Calculated properties

1. KEuPSe4 [P21/m]: BLYP computed minimum vertical gap between the valence and conduction bands 0.13 eV; vs experimental value: band gap 1.88 eV
2. body-centered tetragonal In: BEEF-vdW (remark: in the listed cell's axes, as a mean over any domains of the calculated Fm-3m structure) C11 36.3 GPa, C12 23.9 GPa, C13 29.2 GPa, C33 31.0 GPa, C44 6.2 GPa, C66 0.9 GPa; vs experimental value: C11 44.5 GPa (single crystal, 293 K), C12 39.5 GPa (single crystal, 293 K), C13 41.2 GPa (tetragonal, single crystal), C33 44.4 GPa (single crystal, 293 K), C44 6.53 GPa (tetragonal, single crystal, 300 K, adiabatic), C66 12.1 GPa (tetragonal, single crystal)
3. L12 PdCu3: DFT-LDA unit-cell parameter a 3.612 Å; vs experimental value: a = 3.7 Å (L1_2 (AuCu3 type), composition approximate)
4. zinc-blende GaP [F-43m]: PBE0 electronic dielectric constant 8.77; vs experimental value: electronic permittivity 9.1 (optical dielectric constant)
5. Sr2ZnSn2OS6 [P-421m], on the r2SCAN structure: DD-RSH-CAM with spin-orbit coupling computed Eg 3.96 eV; vs experimental value: band gap 3.52 eV (tetragonal)
6. Bi2MnTe4 [R-3m]: HSE06+D3 (remark: D3 may have made this false) computed minimum vertical gap between the valence and conduction bands 0.97 eV; vs experimental value: band gap 0.17 eV (single crystal, 30 K, infrared interband onset)
7. Ni2NbAl [Fm-3m]: revPBE V/N 13.7 A^3/atom
8. KClO4 [Pnma]: DFT (PBEsol) ΔHf -0.76 eV/atom; vs experimental value: formation enthalpy -432.75 kJ/mol (298 K)
9. Sr2(VO)3(SeO3)5 [Pnma]: revPBE+D3 (remark: in its own antiferromagnetic order) net magnetic moment μ 0.00 μB per atom
10. Lu5Si3 [P63/mcm]: DFT (r2SCAN) binding energy per atom relative to free atoms 5.22 eV/atom
11. K2Mg(CO3)2 [R-3m]: revTPSS ΔHf -1.89 eV/atom
12. pyrite FeS2 [Pa-3], r2SCAN-optimized structure: r2SCAN with independent particles and HSE06's gap, where absorption reaches 1 per μm computed Eg (optical) 2.88 eV